Within r2SCAN+D3(BJ), Sn2STe3 (Cm) is found to have a theoretical density of 4.903 g/cm^3, an average nearest-neighbor distance ⟨d<sub>NN</sub>⟩ of 2.609 Å, a unit cell dimension a of 13.72 Å, a b-axis lattice constant of 6.845 Å, a unit-cell parameter c of 4.995 Å and an angle β between the conventional lattice vectors a and c of 109.6 deg.
Sr<sub>2</sub>RhGa (#160) was studied in r2SCAN, where its theoretical density equals 4.381 g/cm^3, its average nearest-neighbor distance ⟨d<sub>NN</sub>⟩ equals 2.869 Å, its unit cell dimension a equals 4.293 Å and its mean distance between the rhodium site and the 3 closest atoms equals 2.479 Å.
Sc<sub>4</sub>Pd<sub>4</sub>AgAu<sub>3</sub> (#44) was studied in r2SCAN, where its theoretical density equals 10.26 g/cm^3, its average nearest-neighbor distance ⟨d<sub>NN</sub>⟩ equals 2.803 Å, its unit cell dimension a equals 4.890 Å, its b-axis lattice constant equals 9.787 Å, its unit-cell parameter c equals 8.818 Å and its average distance between Ag and its 10 nearest neighbours equals 2.888 Å.
SrRuZnH<sub>6</sub> (#160) was studied in HSE06, where its theoretical density equals 4.441 g/cm^3, its average nearest-neighbor distance ⟨d<sub>NN</sub>⟩ equals 1.796 Å, its unit cell dimension a equals 4.768 Å, its unit-cell parameter c equals 14.82 Å and its mean distance between the zinc site and the 9 closest atoms equals 2.311 Å.
PbCdSn<sub>2</sub>Te<sub>2</sub>Se<sub>2</sub> (#47) was studied in r2SCAN, where its theoretical density equals 6.859 g/cm^3, its average nearest-neighbor distance ⟨d<sub>NN</sub>⟩ equals 3.035 Å, its unit cell dimension a equals 4.355 Å, its b-axis lattice constant equals 6.170 Å, its unit-cell parameter c equals 8.741 Å and its average distance between Se and its 6 nearest neighbours equals 3.087 Å.
Within PBEsol, Ru<sub>5</sub>Al<sub>2</sub> (#166) is found to have a theoretical density of 9.731 g/cm^3, an average nearest-neighbor distance ⟨d<sub>NN</sub>⟩ of 2.564 Å, a unit cell dimension a of 4.197 Å, a unit-cell parameter c of 18.77 Å and a mean distance between the Ru site and its first-shell neighbors of 2.733 Å.
Within r2SCAN, TiW<sub>2</sub>N<sub>3</sub> (#186) is found to have a theoretical density of 10.71 g/cm^3, an average nearest-neighbor distance ⟨d<sub>NN</sub>⟩ of 1.940 Å, a unit cell dimension a of 3.031 Å, a unit-cell parameter c of 17.84 Å and a mean distance between the tungsten site and the 4 closest atoms of 2.058 Å.
BaAu<sub>2</sub> (#191) was studied in PBEsol, where its theoretical density equals 10.80 g/cm^3, its average nearest-neighbor distance ⟨d<sub>NN</sub>⟩ equals 2.985 Å, its unit cell dimension a equals 4.771 Å, its unit-cell parameter c equals 4.144 Å and its mean distance between the gold site and the 3 closest atoms equals 2.755 Å. In experiments on it, a = 4.804, c = 4.119 Å (diffraction).
Cd5MgSSe5 (R3) was studied in r2SCAN, where its theoretical density equals 5.042 g/cm^3, its average nearest-neighbor distance ⟨d<sub>NN</sub>⟩ equals 2.576 Å, its unit cell dimension a equals 7.428 Å, its unit-cell parameter c equals 20.95 Å and its mean distance between the magnesium site and the 4 closest atoms equals 2.568 Å.
MgTaI<sub>4</sub> (#166) was studied in r2SCAN+D3(BJ), where its theoretical density equals 6.308 g/cm^3, its average nearest-neighbor distance ⟨d<sub>NN</sub>⟩ equals 2.857 Å, its unit cell dimension a equals 3.932 Å, its unit-cell parameter c equals 42.06 Å and its mean distance between the tantalum site and the 6 closest atoms equals 2.853 Å.
Within HSE06, CrCdGaF6 (P312) is found to have a theoretical density of 3.868 g/cm^3, an average nearest-neighbor distance ⟨d<sub>NN</sub>⟩ of 2.037 Å and a unit cell dimension a of 5.630 Å.
Within r2SCAN, Ga<sub>4</sub>Al<sub>3</sub>NAs<sub>6</sub> (#160) is found to have a theoretical density of 4.660 g/cm^3, an average nearest-neighbor distance ⟨d<sub>NN</sub>⟩ of 2.339 Å, a unit cell dimension a of 3.897 Å, a unit-cell parameter c of 66.94 Å and a mean distance between the arsenic site and the 4 closest atoms of 2.421 Å.